Calculated properties

When lead titanium oxide [P2_1/m, No. 11] is calculated with PBEsol, the static dielectric constant ε_0 is 24.8. In experiments on PbTiO3 (P4mm), the static permittivity is 200 (ceramic, approximate).
When wurtzite MgSe [P63mc] (+1.5% biaxial strain in the (11-20) plane) is calculated with PBEsol, the static dielectric constant ε_0 is 7.4.
We ran PBEsol on ordered MgSiP1.5As0.5 [C2, No. 5] (remark: doubtful) and found that its static dielectric constant ε_0 is 11.7.
We ran PBEsol on Li2ZnGeSe4 [I-42m] (remark: doubtful) and found that its static dielectric constant ε_0 is 9.1.
When Cs2GeF2Cl4 [I4/mmm, No. 139] (under biaxial strain of +3% in the (001) plane) is calculated with r2SCAN, the static dielectric constant ε_0 is 5.9.
We ran PBEsol on BaZnCO3F2 [P6_3/m, No. 176] and found that its static dielectric constant ε_0 is 12.6.
When Li2LaGaO4 [I-42m, No. 121] (using the Li2LaAlO4 cell parameters) is calculated with r2SCAN, the static dielectric constant ε_0 is 12.8.
When SrSnF6 [P312, No. 149] is calculated with PBEsol, the static dielectric constant ε_0 is 5.9.
When BaPbBO3Br [P3] (+2.4% biaxial strain in the (0001) plane, other dimensions held) is calculated with PBEsol, the static dielectric constant ε_0 is 10.2.
We ran r2SCAN on BeScAlSe4 [I-4, No. 82] (using the BeGaAlSe4 cell parameters) and found that its static dielectric constant ε_0 is 8.7.
When YInSi2O7 [C2, No. 5] is calculated with PBEsol, the static dielectric constant ε_0 is 9.3.
When ordered Hf0.5Zr0.5O2 [Pmn2_1, No. 31] (+3% [100] uniaxial strain) is calculated with PBEsol, the static dielectric constant ε_0 is 28.3. As measured, Hf0.5Zr0.5O2 (orthorhombic Pca2_1 (ferroelectric), Pca21) has a static permittivity of 32 (film, 10 nm, 300 K, capacitance-electric field measurement).
We ran PBEsol on ordered BaGa2Te0.5Se3.5 [Pm, No. 6] and found that its static dielectric constant ε_0 is 10.7.
When Rb2K2BeAsP [R3m, No. 160] (-2% [11-20] uniaxial strain) is calculated with r2SCAN, the static dielectric constant ε_0 is 7.8.
When Na2Ga2OSe3 [C2, No. 5] is calculated with r2SCAN+D4, the static dielectric constant ε_0 is 9.7.
We ran PBEsol on Na2Al2SeS3 [P1] and found that its static dielectric constant ε_0 is 8.9.